Benchmark for C6H16Cl4MnN2 (P21/m)

### Volume
| source | value | notes |
|---|---|---|
| r²SCAN+rVV10 | 10.01 Å³/atom | calculated |
| measured | 10.61 Å³/atom | 296 K, diffraction |